Crystal	Space group	Functional	Result	experimental value
W₃Mn₂₀C₆	R-3m, rhombohedral	r²SCAN+DMFT at 600 K with a fixed double counting	magnetic ions' share of the states at the poorer edge of the gap by DMFT, taken as 0 if there is no gap or a wide band sets it 0.00 %	-
LaSbS3	Pna21	r2SCAN	volume 25.7 Å³/atom	-
InP	-	DD-RSH-CAM with spin-orbit coupling	calculated band gap 1.42 eV	band gap = 1.34 eV (298 K)
orthorhombic GeS	Pnma, orthorhombic	r²SCAN+rVV10	bulk modulus 31 GPa	bulk modulus = 40.7 GPa (alpha-SnS type)
D03 Fe₃Si	-	the RPA on formation and cohesion (on r²SCAN's orbitals)	cohesive energy by the RPA 4.54 eV per atom; formation energy by the RPA -0.262 eV per atom	formation enthalpy = -103 kJ/mol (at 298 K, by metal solution calorimetry)
Sc₂Fe₃Ga₄	Fmmm, orthorhombic	r2SCAN	magnetic moment 0.57 μB/atom	-
ZnCoFe₄O₈	F-43m, cubic	r²SCAN+U	calculated band gap 1.14 eV	ZnCoFe4O8 (alloy, Fd-3m): band gap = 1.31 eV (diffuse reflectance)
K₂Mo₃O₁₀	C2/c, monoclinic	r²SCAN+U	magnetic moment 0.00 μB/atom	-